Simulation summary

formula & symmetry & system & functional & theoretical band gap [eV] & experiment \\
\hline
Co2CaO6 & P-31m & - & LDA & 0.00 & - \\
NiTiLaAs2 & I-4m2 & with the lattice vectors of SrTiNiAs2 & optB86b-vdW & 0.00 & - \\
Hg2ZnO3 & Cc & - & ωB97X & 5.33 & - \\
ZnBe2PbSe4 & Pm & - & HSE06 & 0.94 & - \\
Ga2PAs & Pmn21 & - & HISS & 2.33 & Ga2PAs (alloy, F-43m): band gap = 2.0 eV (300 K) \\
CdSb2 & Pna21 & - & HSE06 & 1.18 & - \\
ZnSc2Ta3 & P4/mmm & - & PBEsol & 0.00 & - \\
MgPb3Se2Te2 & R3m & (10-10) in-plane biaxial strain of +2%, no out-of-plane cell relaxation & HSE06 & 0.99 & - \\
rock-salt InN & - & shear strain of +4.5% between the [110] and [001] directions & HSE06 & 0.91 & unstrained InN (wurtzite, P63mc): band gap = 0.7 eV (298 K, approximate) \\
Zn3Be2S3Te2 & R3m & - & r²SCAN & 1.06 & - \\
wurtzite CdSe & P63mc & - & SCAN0 & 2.40 & band gap = 1.74 eV (α, 298 K) \\
Ag2CdI4 & I-42m & +2.4% biaxial strain in the (100) plane & HISS & 3.34 & - \\
Li2SrCaAs2 & P-3m1 & - & QSGW & 2.20 & - \\
Ni5Al4Si & P4/mmm & - & PBEsol & 0.00 & - \\
BCl & P42/nmc & at p = 0.5 GPa & TASK & 3.91 & - \\
Ga2AgLiS4 & I-42m & - & GW (G0W0@r2SCAN) & 2.92 & - \\
ZnPtAgTa & I-4m2 & with the lattice vectors of TaRhPtZn & HSE06 & 0.00 & - \\
CuGa2AsS2 & I-4m2 & - & HISS & 1.63 & - \\
InGa2AlAs4 & Amm2 & - & r2SCAN+D4 & 0.90 & - \\
GaInCdSe2Te2 & C2 & +1.2% uniaxial strain parallel to [001] & DSH & 2.05 & - \\
Al4InP5 & I-4 & - & LDA & 1.50 & - \\
SrSbNO2 & Ima2 & - & PBEsol & 0.44 & - \\
GaRbGe & P63/mmc & with the lattice vectors of KGaGe & r2SCAN0 & 1.43 & - \\
HfMoS3Te & P3m1 & at 2 GPa & LDA (VWN) & 0.00 & - \\
parascandolaite (MgKF3) & - & shear strain of +1.12% between the [001] and [110] directions & HSEsol & 9.55 & - \\
Al2Ca2Se5 & P-3m1 & - & HSE06+D3 & 1.71 & - \\
ScSbO4 & Cmmm & - & LMBJ & 3.43 & - \\
SnZr3O8 & P-43m & - & HSE06 & 5.82 & - \\
SnCdO3 & R3c & - & QSGW & 3.39 & SnCdO3 (Pnma): band gap = 3.0 eV (powder) \\
LuO2 & Immm & - & LDA & 2.83 & - \\
NiV2 & Fmmm & biaxial ε∥ = -1%, (010) plane & HSE06 & 0.00 & - \\
Rb2CrF5 & P4/mmm & - & r²SCAN & 2.80 & - \\